Calculated properties

MACE-MPA-0 (machine-learned potential) run on orthorhombic LaPtIn3 in Fmm2, #42 finished: V/N = 25.2 Å^3/atom
TM run on Sr4GeS5 in I4, at 4 GPa finished: computed lowest direct band-gap energy E_dir = 2.412 eV
MS2 run on tetragonal TiNb2Fe2Pd in I4mm, #107 finished: computed E_gap = 0.00 eV
HSE12s run on orthorhombic Cd5AuAg2 in Immm, #71 (remark: doubtful: the cell and its end members may not have kept one structure) finished: energy relative to the composition-weighted average of Au3Ag and Cd3Ag in their Cmmm forms = -63.56 meV per atom
SevenNet-0 (machine-learned potential) run on orthorhombic Sr2MnO3 in Immm, #71, ε_[010] = -1%, uniaxial finished: V/N = 15.6 Å^3/atom
SCAN run on Ba3MgO in Pm-3m, -1% biaxial strain in the (001) plane finished: density of states within about 0.2 eV of the Fermi energy = 0.883 states/eV per atom, strain-induced change in total energy = 0.107 meV per atom, direction-averaged in-plane stress σip (positive for tension) = -0.153 GPa
r²SCAN run on tetragonal Al2SiTe in I-42d, #122, applied [001]–[100] shear of +1.5% finished: computed E_gap = 1.26 eV
r2SCAN+rVV10 run on rhombohedral MoS2, ε_[0001] = +1%, uniaxial finished: V/N = 18.2 Å^3/atom [experimental value: unstrained MoS2 (R3m): volume = 17.73 Å³/atom (diffraction)]